Simulation summary

[HSE06] InO3Ta (C2/m): theoretical minimum direct band gap = 2.29 eV
[HSE06] CuSe3TlZr (Cmcm): theoretical minimum direct band gap = 1.09 eV
[HSE06] Cd4Se3Te (P-43m): theoretical minimum direct band gap = 1.40 eV
[r2SCAN] Ba5Nb4O15 (P-3m1): theoretical minimum direct band gap = 3.23 eV [measured: smallest direct gap = 3.9 eV (powder, diffuse reflectance)]